DFT results

zinc-blende CdS (F-43m) was studied in RPBE, where its volume equals 27.2 Å³ per atom. In the lab, it shows a volume of 24.81 Å³/atom (diffraction).
A (001)-cut slab of BaSi (thickness: approx. 10 Å) was studied in PBEsol, where its work function equals 2.56 eV.
Within PET-OMAD-S (machine-learned potential), a (10-10)-oriented trigonal In6PSb5 surface (P-3m1) (7.3 Å thick film) is found to have a surface energy of 0.44 J/m².
α-AuTi3 was studied in PBE, where its formation energy equals -0.25 eV per atom.
The (010) surface of Ga3AlS6 (Cm) (7.3 Å film) was studied in HSE06 (remark: doubtful: the cells may differ in a second way, such as a distortion that only some of them made, so their differences needn't come from the stated change), where its ionization energy equals 6.20 eV.
A Br_S center (site 2 of 4) in trigonal Al2SeS (P3m1) (1 out of 12) was studied in r2SCAN+D3(BJ) (remark: doubtful: the moment doesn't fit the electron count, so bands are partly filled on this k-mesh), where its net spin moment of the cell equals 0.611 μB and its largest spin moment on one atom equals 0.024 μB.
A 2D slab of orthorhombic SnGeSe2 (Pmc21) (1 layer thick) was studied in HSE06@PBE, where its calculated band gap equals 1.42 eV.
Within HSE06@PBE, orthorhombic PbO (Pmn21) is found to have a calculated band gap of 2.62 eV. In the lab, PbO (phase not stated) shows a band gap of 2.8 eV.